First-principles data

According to HISS, tetragonal K1 Na2 Ni1 O2 (I4/mmm, no. 139) has a maximum local spin moment of 0.922 Bohr magnetons.
At the DD-r²SCANH level, the point defect F_O (next to 1 Ga and 2 Ta) in orthorhombic gallium tantalate (Cmmm, no. 65) (sublattice concentration 1/16) shows a theoretical largest eigenvalue gap in the neighborhood of the Fermi level of 2.650 eV, a theoretical ε(lowest unoccupied) − ε(highest occupied) of 1.792 eV, a total magnetic moment per cell of 1 Bohr magnetons and a maximum local spin moment of 0.216 Bohr magnetons. In the lab, undoped GaTaO4 (P2/c) shows a band gap of 4.61 eV (powder, diffuse reflectance).
At the PBEsol level, the point defect Al_Ga⁰ (site 2 of 3) in tetragonal Al1 Ga5 P6 (P-4m2, no. 115) (calculated in a cell of 48 atoms) shows a theoretical largest eigenvalue gap in the neighborhood of the Fermi level of 1.426 eV and a theoretical ε(lowest unoccupied) − ε(highest occupied) of 1.426 eV.
At the PET-MAD-S 1.6+D3(BJ) (machine-learned potential) level, trigonal Cd2 Mg1 S1 Te2 (P3m1, no. 156) shows an elastic constant C44 of 11.92 GPa, a Poisson's ratio (Voigt–Reuss–Hill average) of 0.352, a longitudinal wave velocity of the polycrystalline aggregate of 3.606 km/s, a transverse sound velocity v_t of the polycrystalline aggregate of 1.722 km/s and a Debye temperature from elastic wave velocities of 184.3 K.
At the PBEsol level, tetragonal Al4 Ge1 Mn4 Si3 (I4mm, no. 107) shows a net magnetization of 0.53 Bohr magnetons per atom.
At the SOGGA11 level, monoclinic Bi1 In1 La1 Se4 Tl1 (P2/m, no. 10) shows a formation energy from the elements of -0.79 eV per atom.
According to PET-MAD-S 1.6 (machine-learned potential), monoclinic Al3 La2 Mg1 Pt2 (Cm, no. 8) has an arithmetic mean of the Voigt and Reuss shear moduli of 31.05 GPa, a Hill Young's modulus E_H of 82.26 GPa, a Poisson's ratio (Voigt–Reuss–Hill average) of 0.325, a longitudinal wave velocity of the polycrystalline aggregate of 4.028 km/s, a transverse sound velocity v_t of the polycrystalline aggregate of 2.053 km/s and a Debye temperature from elastic wave velocities of 245.2 K.
At the r²SCAN+SOC level, tetragonal Ir5 Ru4 (1 1 0) (I4/mmm, no. 139) (11.4 Å thick film) shows a density of states within about 0.2 eV of the Fermi energy of 1.136 states/eV per atom.
According to MACE-MPA-0 (machine-learned potential), the point defect Vac_W⁰ (8-fold site) in monoclinic Mo1 Ta3 W2 (Pm, no. 6) (36-atom host supercell, chemical potentials taken from the elemental phases) has an E_form of 3.86 eV.
At the optPBE-vdW level, orthorhombic Ag1 Cu4 Ga2 Li1 S8 (Amm2, no. 38) shows a theoretical bandgap of 0.00 eV.
According to r²SCAN, triclinic I10 Ni1 Y6 (P-1, no. 2) has an a-axis lattice constant of 7.664 Å, a b lattice parameter of 9.612 Å and a cell length c of 9.631 Å. When it is measured, a = 7.57 Å (single crystal, 293 K, single-crystal X-ray diffraction, on the paper's own axes).
At the PBEsol level, cubic I6 Mn1 Rb2 (Fm-3m, no. 225) shows a formation energy from the elements of -1.03 eV per atom.
At the HSE06 level, vacancy-ordered double perovskite potassium hexachlorotitanate (1 1 1) (Fm-3m, no. 225) (5.6 Å thick film) shows a mean nearest-neighbor separation of 2.544 Å, a distance between the top and bottom atomic planes of the slab of 2.708 Å and a minimum atomic pair distance r_min of 2.342 Å.
At the PET-OMat-S (machine-learned potential) level, MgAu8Ga2 (C2/m) shows a lowest zone-center optical phonon frequency (negative if imaginary) of 28.66 cm^-1.
According to HSE06, the (110) surface of CaLa4Y (P4/mmm) (10.4 Å film) has a density of states within about 0.2 eV of the Fermi energy of 1.200 states/eV per atom.
At the PBEsol+DMFT level, tetragonal Fe1 Mn1 P2 Zr1 (I-4m2, no. 119) shows a largest long-lived d-shell local moment in the paramagnetic state of 0.222 Bohr magnetons and a largest instantaneous d-electron local moment of 1.810 Bohr magnetons.
At the LDA level, the point defect Zn_Si in A15 W3Si (Pm-3n, no. 223) (sublattice concentration 1/8) (remark: doubtful: it includes the strain energy of another functional's geometry) shows a substitution energy E_sub of 0.65 eV.
According to rev-vdW-DF2, monoclinic S4 Sn3 Te4 Zr1 (P2/m, no. 10) has a volume of 27.9 Å³ per atom.
At the r²SCAN level, the point defect Al_Ni in rhombohedral As2 Ba1 Ni2 O8 (R-3, no. 148) (sublattice concentration 1/8) shows a total magnetic moment per cell of 13.07 Bohr magnetons and a maximum local spin moment of 1.618 Bohr magnetons.
According to LDA, trigonal Ag2 Pd1 Y3 (P-3m1, no. 164) has a density of states within about 0.4 eV of the Fermi energy of 0.742 states/eV per atom.
At the PBEsol level, the point defect Al_Pb in rhombohedral Ni2 O6 Pb1 Pt1 (R3, no. 146) (sublattice concentration 1/4) shows a density of states within about 0.4 eV of the Fermi energy of 0.379 states/eV per atom, a spin polarisation near the Fermi level of -28.22 %, a total magnetic moment per cell of 1.055 Bohr magnetons and a maximum local spin moment of 1.310 Bohr magnetons.
According to r²SCAN+D3(BJ), a sheet of AlPSiS (P3m1) (2 layers) has a cleavage energy of 0.32 J m⁻².
At the rMS-RPBEl level, the point defect Vac_La⁰ (site 1 of 5) in tetragonal Bi1 La14 Mg1 (P4/mmm, no. 123) (calculated in a cell of 32 atoms) shows a density of states within about 0.4 eV of the Fermi energy of 1.443 states/eV per atom.
At the HSE12s level, rhombohedral Hf1 N2 Sc1 (11-20) (R-3m, no. 166) (7.9 Å thick film) (remark: doubtful: it includes the strain energy of another functional's geometry) shows a specific surface energy of 3.17 J m⁻².